Computed values

[DFT-PBE] ScAlO3 (scandium orthoaluminate) [R3c], biaxially strained by +2% in the (0001) plane: volume = 10.3 Å³/atom [expt.: unstrained ScAlO3 (Pnma): volume 9.30 Å³/atom (293 K, diffraction)]
[MACE-MPA-0+D3(BJ) (machine-learned potential)] KBH8O7 [P-1]: volume = 9.7 Å³/atom
[DFT-PBE] Ag4HfS4 [I-42m]: volume = 23.6 Å³/atom
[MACE-MPA-0 (machine-learned potential)] Cs2NiF6 [Fm-3m]: volume = 22.2 Å³/atom
[MACE-MPA-0 (machine-learned potential)] SiC (carborundum) [R3m]: volume = 10.7 Å³/atom [expt.: SiC (P3m1): volume 10.33 Å³/atom (diffraction)]
[PET-OMAD-S (machine-learned potential)] TiNbRu2 [Pmma], +2% biaxial strain in the (001) plane: volume = 15.1 Å³/atom
[SevenNet-l3i5 (machine-learned potential)] Co3NiSi8 [Pmmm], +2% uniaxial strain along [001]: volume = 12.9 Å³/atom
[rev-vdW-DF2] GeSiCSn [P3m1]: volume = 18.9 Å³/atom
[DFT-PBE] Cr9Os5Pt [Cmm2]: volume = 13.2 Å³/atom
[PBE+D3(BJ)] Nb2W2Se7Te [Cm], biaxially strained by -1.5% in the (100) plane: volume = 20.5 Å³/atom
[DFT-PBEsol] NbWMo3 [Fmm2], -1% biaxial strain in the (001) plane: volume = 15.6 Å³/atom
[MACE-MPA-0 (machine-learned potential)] rutile GeO2 [P42/mnm]: volume = 9.7 Å³/atom [expt.: volume 9.20 Å³/atom (diffraction)]
[MACE-MPA-0+D3(BJ) (machine-learned potential)] ScTaO4 (scandium orthotantalate) [P-4m2]: volume = 10.5 Å³/atom
[PET-OMat-S+D3(BJ) (machine-learned potential)] RuNiGe2 [Pmn21], biaxially strained by -1% in the (010) plane: volume = 13.9 Å³/atom
[MACE-MPA-0 (machine-learned potential)] RuCuAl4 [P4/mmm], +1% biaxial strain in the (001) plane: volume = 16.9 Å³/atom
[GFN1-xTB (tight binding)] Ga4As3P [P-43m]: volume = 23.6 Å³/atom
[GFN1-xTB (tight binding)] rhombohedral bismuth triselenide: volume = 25.7 Å³/atom [expt.: volume 28.38 Å³/atom (diffraction)]
[MACE-MPA-0 (machine-learned potential)] Cu2ZnSnSe4 [I-42m]: volume = 23.9 Å³/atom [expt.: volume 22.93 Å³/atom (diffraction)]
[DFT-PBEsol] ZrWMo2N4 [P2/m]: volume = 10.3 Å³/atom
[DFT-PBEsol] Cu2ScAlO4 [C2/m], -1% [010] uniaxial strain: volume = 11.2 Å³/atom
[DFT (LDA)] NaZnCO3F [P-6m2], at 2 GPa: volume = 10.4 Å³/atom
[DFT-PBE] zinc-blende GaP [F-43m], at 4 GPa: volume = 19.9 Å³/atom [expt.: GaP (F-43m) at ambient pressure: volume 20.24 Å³/atom (diffraction)]
[DFT-PBE] Cd5ZnP2BiAs [Amm2]: volume = 26.9 Å³/atom
[PET-OMat-S+D3(BJ) (machine-learned potential)] InS (indium(II) sulfide) [C2/m]: volume = 22.4 Å³/atom [expt.: InS (Pnnm): volume 23.29 Å³/atom (diffraction)]